Compound; Space group; System; Method; Remark; Result; lab value
MoIr2; Pnma; -; r2SCAN; -; net magnetization 0.00 μ_B/atom; -
InSiTe3; P-31m, no. 162; -; HSE06; -; calculated smallest direct gap 1.26 eV; -
Ga2TeSe2; I41md, no. 109; (100) surface; r2SCAN+rVV10; -; E_surf 0.61 J m-2; -
Ba4MnRe2O12; R-3m, no. 166; -; r2SCAN; -; bulk modulus 105 GPa; -
HgSnS; P21/m, no. 11; -; r2SCAN+rVV10; -; "ρ_calc 7.11 g/cc; formation energy ΔE_cp relative to the most competing phases 92 meV/atom; cohesive energy 2.68 eV per atom; total DOS at the Fermi energy 0.04 per eV per atom"; -
chalcopyrite AgAlSe2; -; -; r2SCAN+rVV10; -; "elongation of the Wulff shape 1.19; degree of flatness of the equilibrium particle shape 1; Wulff area fraction of the main facet family 49 %; average surface energy of the equilibrium crystal shape 0.55 J m-2; formation energy of a 5 nm nanoparticle -0.605 eV per atom; equilibrium morphology sphericity 0.92"; -
In2AsSe; P4/mmm, no. 123; (110) surface; PBEsol; -; workfunction 4.27 eV; -
Ge2As2O7; P-1, no. 2; -; HSE06; -; net magnetization 0.00 μ_B/atom; -
Zn2GeTe4; I-4, no. 82; neutral vacant tellurium site, under tellurium-rich conditions; r2SCAN+rVV10; -; formation energy 1.77 eV; -
ordered BeGeAs0.5P1.5; C2, no. 5; (20-1) surface; r2SCAN+rVV10; -; E_surf 1.29 J m-2; -
YSc3O6; P21/m, no. 11; -; r2SCAN; -; formation energy -3.82 eV per atom; -
AcIr2Zn4; P42/mnm, no. 136; -; r2SCAN; -; formation energy -0.46 eV per atom; -
Li8Ag5; I-43m; (310) surface; r2SCAN; -; workfunction 3.10 eV; -
ordered Ga1.875Al0.125TeSe4; I-4, no. 82; (101) surface; r2SCAN; -; E_surf 0.33 J m-2; -
La3BiO6; P21/m; -; HSE06; -; calculated VBM–CBM gap 3.83 eV; -
Sr3Ti3O8; C2/m; -; r2SCAN; the magnetic order is undecided; net magnetization 0.14 μ_B/atom; -
Sm3Rh2Ge3; Cmcm, no. 63; -; r2SCAN; -; "ρ_calc 8.67 g/cc; formation energy ΔE_cp relative to the most competing phases 10 meV/atom; total DOS at the Fermi energy 0.50 per eV per atom"; -
Hf2NiGa3; Cm, no. 8; (11-2) surface; the study of adsorption in HSE06 (starting from r2SCAN's structures); -; adsorption energy E_ads of H at the HSE06 level -0.84 eV; -
PuMnGe; P63/mmc, no. 194; -; r2SCAN; -; "ρ_calc 10.54 g/cc; formation energy ΔE_cp relative to the most competing phases -42 meV/atom; cohesive energy 4.00 eV per atom; total DOS at the Fermi energy 1.37 per eV per atom"; -
Na2BaSi2O6; P21, no. 4; -; an estimate of Ce³⁺'s light (PBEsol ΔSCF and a learned potential's force constants); -; "estimated Stokes shift for trivalent cerium 0.20 eV; estimated PL linewidth of each Ce(III) doublet component at T = 300 K 183 meV"; -
alpha-quartz GeO2; -; -; r2SCAN+rVV10; -; "ρ_calc 4.39 g/cc; formation energy ΔE_cp relative to the most competing phases 102 meV/atom; cohesive energy 5.05 eV per atom"; density 4.28 g/cm³ (hexagonal quartz-like), cohesive energy 4.9094 eV per atom (hexagonal, 0 K)
Sr24VW7O48; P-1, no. 2; -; r2SCANh; the magnetic order is undecided; net magnetization 0.01 μ_B/atom; -
TaBe; Cmcm, no. 63; -; r2SCAN; -; bulk modulus 194 GPa; -
Ra4SnSiS8; Pmc21; -; HSE06; -; calculated smallest direct gap 3.44 eV; -